HSE06@PBE gives trigonal AlGaN₂ (space group P3m1) ((0001)-plane biaxial strain: -2%) a computed direct band gap of 4.301 eV.
When AgTe (Pnma) is measured, the volume is 25.74 Å³/atom (diffraction). MACE-MPA-0 (machine-learned potential) gives empressite (AgTe) a cell volume per atom of 27.6 Å³ per atom.
DFT (LDA) gives a 2D slab of GeTaVS₆ (uniaxially strained in-plane by +6%, normal to a shortest lattice vector) a mean nearest-neighbour (NN) spacing of 2.360 Å, a z_max − z_min of the atomic positions of 2.780 Å, a shortest Ge–neighbor distance in the first coordination shell of 2.388 Å, a longest Ge–neighbour distance in the first coordination sphere of 2.512 Å and an in-plane lateral strain of -1.291 %.
DFT-r2SCAN gives hexagonal AgYGe (space group P6̄2m) (ε_[112̄0] = -1%, uniaxial) a cell volume per atom of 20.5 Å³ per atom.